{"formula": "TiHf₂N₃", "sg": "P3̄m1", "xc": "DFT (r2SCAN)", "density of states within about 0.2 eV of the Fermi level [states/eV per atom]": 0.333, "Drude plasma energy (mean over directions) [eV]": 7.203, "Drude plasma energy (in the basal plane) [eV]": 7.304, "Drude plasma energy (along c) [eV]": 6.997, "resistivity times mean free path, ρλ (mean over directions) [10⁻¹⁶ Ω m²]": 7.938, "resistivity times mean free path, ρλ (in the basal plane) [10⁻¹⁶ Ω m²]": 7.361}
{"formula": "L12 Pd₃Lu", "xc": "DFT (r2SCAN)", "density of states within about 0.2 eV of the Fermi level [states/eV per atom]": 0.543, "mean Fermi velocity [10⁵ m/s]": 4.404}
{"formula": "Hf₂TaC₃", "sg": "P3̄m1", "xc": "DFT (LDA)", "density of states within about 0.2 eV of the Fermi level [states/eV per atom]": 0.238}
{"formula": "theta-TaN", "sg": "P-6m2", "xc": "LDA (VWN)", "density of states within about 0.2 eV of the Fermi level [states/eV per atom]": 0.039}
{"formula": "hexagonal molybdenum phosphide", "xc": "DFT (r2SCAN)", "density of states within about 0.2 eV of the Fermi level [states/eV per atom]": 0.372, "mean Fermi velocity [10⁵ m/s]": 6.395}
{"formula": "AlCuRu₂", "sg": "I4̄m2", "case": "lattice parameters set to Ag₂CuAl values", "xc": "DFT-PBEsol", "density of states within about 0.2 eV of the Fermi level [states/eV per atom]": 1.037, "mean Fermi velocity [10⁵ m/s]": 2.292, "Drude plasma energy (mean over directions) [eV]": 3.440, "Drude plasma energy (in the basal plane) [eV]": 3.619, "Drude plasma energy (along c) [eV]": 3.050, "resistivity times mean free path, ρλ (mean over directions) [10⁻¹⁶ Ω m²]": 11.62}
{"formula": "Hf", "sg": "P6/mmm", "xc": "DFT-PBEsol", "density of states within about 0.2 eV of the Fermi level [states/eV per atom]": 0.817, "mean Fermi velocity [10⁵ m/s]": 3.654, "shear modulus (Hill average) [GPa]": 63.91, "Young's modulus (Hill average) [GPa]": 161.8, "elastic constant C11 [GPa]": 209.4, "elastic constant C12 [GPa]": 81.92, "experiment": "Hf (P63/mmc): shear modulus 56 GPa (293 K); Hf (hcp, P63/mmc): Young's modulus 143 GPa"}
{"formula": "NbWHfC₃", "sg": "P3m1", "xc": "DFT-PBE", "density of states within about 0.2 eV of the Fermi level [states/eV per atom]": 0.346}
{"formula": "α-tin", "sg": "Fd3̄m", "case": "(001) biaxial strain, ε = -2%", "xc": "DFT-PBE", "density of states within about 0.2 eV of the Fermi level [states/eV per atom]": 0.059}
{"formula": "B2 PdCu", "sg": "Pm-3m", "case": "at 10 GPa", "xc": "DFT (r2SCAN)", "remark": "doubtful", "density of states within about 0.2 eV of the Fermi level [states/eV per atom]": 0.563}
{"formula": "HfZrN2", "sg": "P4/nmm", "xc": "WC", "density of states within about 0.2 eV of the Fermi level [states/eV per atom]": 0.307}
{"formula": "ordered Sb₀.₅PAs₀.₅Al", "sg": "P3m1", "xc": "rSCAN", "density of states within about 0.2 eV of the Fermi level [states/eV per atom]": 0.235}
{"formula": "rutile-type iridium oxide", "xc": "DFT (LDA)", "density of states within about 0.2 eV of the Fermi level [states/eV per atom]": 0.467}
{"formula": "WVGe₄", "sg": "P4/mmm", "xc": "LDA (VWN)", "density of states within about 0.2 eV of the Fermi level [states/eV per atom]": 0.380}
{"formula": "Nb₂Si₂CN", "sg": "P4mm", "xc": "DFT-PBE", "density of states within about 0.2 eV of the Fermi level [states/eV per atom]": 0.328}
{"formula": "B2 InRh", "xc": "DFT-PBE", "density of states within about 0.2 eV of the Fermi level [states/eV per atom]": 0.558, "mean Fermi velocity [10⁵ m/s]": 4.085}
{"formula": "L10 ZnPt", "xc": "MS2", "density of states within about 0.2 eV of the Fermi level [states/eV per atom]": 0.218, "mean Fermi velocity [10⁵ m/s]": 11.32}
{"formula": "L12 ScAl3", "sg": "Pm-3m", "xc": "DFT-PBEsol", "density of states within about 0.2 eV of the Fermi level [states/eV per atom]": 0.313, "mean Fermi velocity [10⁵ m/s]": 7.582, "shear modulus (Hill average) [GPa]": 73.79, "Young's modulus (Hill average) [GPa]": 174.7, "elastic constant C11 [GPa]": 186.0, "elastic constant C12 [GPa]": 44.90, "experiment": "shear modulus 68 GPa (L1_2, 298 K), Young's modulus 164.2 GPa (polycrystal, ultrasonic pulse echo)"}
{"formula": "ε-zirconium dihydride", "sg": "I4/mmm", "case": "-3.6% [100] uniaxial strain, lateral dimensions fixed", "xc": "DFT (r2SCAN)", "density of states within about 0.2 eV of the Fermi level [states/eV per atom]": 0.214, "mean Fermi velocity [10⁵ m/s]": 4.274, "Drude plasma energy (mean over directions) [eV]": 3.768, "resistivity times mean free path, ρλ (mean over directions) [10⁻¹⁶ Ω m²]": 18.35, "energy relative to the unstrained cell [meV/atom]": 9.140, "uniaxial stress, positive in tension [GPa]": -8.680}
{"formula": "Mo₂Zr", "sg": "Fd3̄m", "case": "lattice parameters set to ZrZn₂ values", "xc": "DFT (r2SCAN)", "density of states within about 0.2 eV of the Fermi level [states/eV per atom]": 0.465}
{"formula": "TiWAl6", "sg": "P4/mmm", "xc": "PW91", "density of states within about 0.2 eV of the Fermi level [states/eV per atom]": 0.335}
{"formula": "D022 Ga₃Nb", "xc": "DFT (LDA)", "density of states within about 0.2 eV of the Fermi level [states/eV per atom]": 0.156, "mean Fermi velocity [10⁵ m/s]": 3.598}
{"formula": "gamma-MoC", "sg": "P-6m2", "xc": "WC", "density of states within about 0.2 eV of the Fermi level [states/eV per atom]": 0.210, "mean Fermi velocity [10⁵ m/s]": 5.727}
{"formula": "β1-AlCu₃", "sg": "Fm3̄m", "case": "under 20 GPa pressure", "xc": "DFT (r2SCAN)", "density of states within about 0.2 eV of the Fermi level [states/eV per atom]": 0.241, "mean Fermi velocity [10⁵ m/s]": 12.42, "Drude plasma energy (mean over directions) [eV]": 9.643, "resistivity times mean free path, ρλ (mean over directions) [10⁻¹⁶ Ω m²]": 6.725}